Within GGA-PBEsol, PbZnS2 (Cm) (-1.5% biaxial strain in the (010) plane) is found to have a V/N of 23.5 A^3/atom.
HfWSe2Te2 (No. 10) was studied in r²SCAN, where its V/N equals 26.4 A^3/atom.
In4P3As (R3m) (-2% biaxial strain in the (0001) plane) was studied in PBE+D3(BJ), where its V/N equals 25.8 A^3/atom.
Within GGA-PBEsol, β-Fe2PO5 (No. 141) (-1% uniaxial strain along [110]) is found to have a V/N of 11.1 A^3/atom. When unstrained Fe2PO5 (I41/amd) is measured, the volume is 11.13 Å³/atom (17 K, diffraction).
MoSSe (P-3m1) (-4.5% biaxial strain in the (0001) plane) was studied in MACE-MPA-0+D3(BJ) (machine-learned potential), where its V/N equals 17.9 A^3/atom.
YTiFe11C (yttrium titanium iron carbide) (No. 44) was studied in GGA-PBE, where its V/N equals 12.5 A^3/atom.
Within GGA-PBEsol, TaNb3Se8 (tantalum niobium selenide) (No. 10) (+0.5% biaxial strain in the (100) plane) is found to have a V/N of 21.4 A^3/atom.
Within GGA-PBE, TiWO5 (titanium tungsten oxide) (No. 38) (+2.4% biaxial strain in the (001) plane) is found to have a V/N of 13.7 A^3/atom.
Within GGA-PBEsol, rock-salt NaF is found to have a V/N of 12.4 A^3/atom. As measured, it has a volume of 12.44 Å³/atom (303 K, diffraction).
AgIn (P4/mmm) (+1% biaxial strain in the (100) plane) was studied in GGA-PBE, where its V/N equals 21.3 A^3/atom.
Sr2SnNbO6 (strontium tin niobium oxide) (No. 123) was studied in r²SCAN, where its V/N equals 13.4 A^3/atom.
Within r²SCAN, GaAs (gallium arsenide) (+3% biaxial strain in the (001) plane) is found to have a V/N of 23.5 A^3/atom. When unstrained GaAs (F-43m) is measured, the volume is 22.59 Å³/atom (diffraction).
MoTiSi2 (molybdenum titanium silicide) (No. 166) was studied in GGA-PBE, where its V/N equals 16.0 A^3/atom.
Within GGA-PBE, Ga4Te2SeS (No. 6) is found to have a V/N of 29.4 A^3/atom.
Within PBE+D3(BJ), Sn4C3Ge (No. 38) is found to have a V/N of 19.4 A^3/atom.
AlIn5As6 (aluminum indium arsenide) (No. 8) (-2% uniaxial strain along [010]) was studied in MACE-MPA-0 (machine-learned potential), where its V/N equals 28.3 A^3/atom.